DFT results

Q: What does PET-OMAD-S (machine-learned potential) give for BaLuP₂O₈ in P3̄m1, trigonal (biaxially strained by -2% in the (0001) plane)?
A: The average volume per atom is 15.2 Å3/atom.

Task: estimate the PBEsol result for LaYGeN2O2 in P3m1.
Answer: average volume per atom 16.6 Å3/atom

Q: What does optPBE-vdW give for CO in F-43m?
A: The average volume per atom is 10.6 Å3/atom.

Q: What does r2SCAN give for CdTe₂O₅ in C2/c, monoclinic?
A: The average volume per atom is 15.9 Å3/atom.

Task: estimate the rVV10 result for tin monotelluride in I4/mmm, tetragonal.
Answer: average volume per atom 34.8 Å3/atom
When SnTe (Fm-3m) is measured, the volume is 31.45 Å³/atom (diffraction).

Q: What does rev-vdW-DF2 give for W2Re3S6Se4 in Cm (at 8 GPa)?
A: The average volume per atom is 16.9 Å3/atom.

Q: What does PBEsol give for Mn₂Se₃ in R3̄c, rhombohedral?
A: The average volume per atom is 17.6 Å3/atom.

Q: What does r2SCAN+D3(BJ) give for Ti₃Se₄Te₂ in P3m1, trigonal (pressurized to 3 GPa)?
A: The average volume per atom is 22.8 Å3/atom.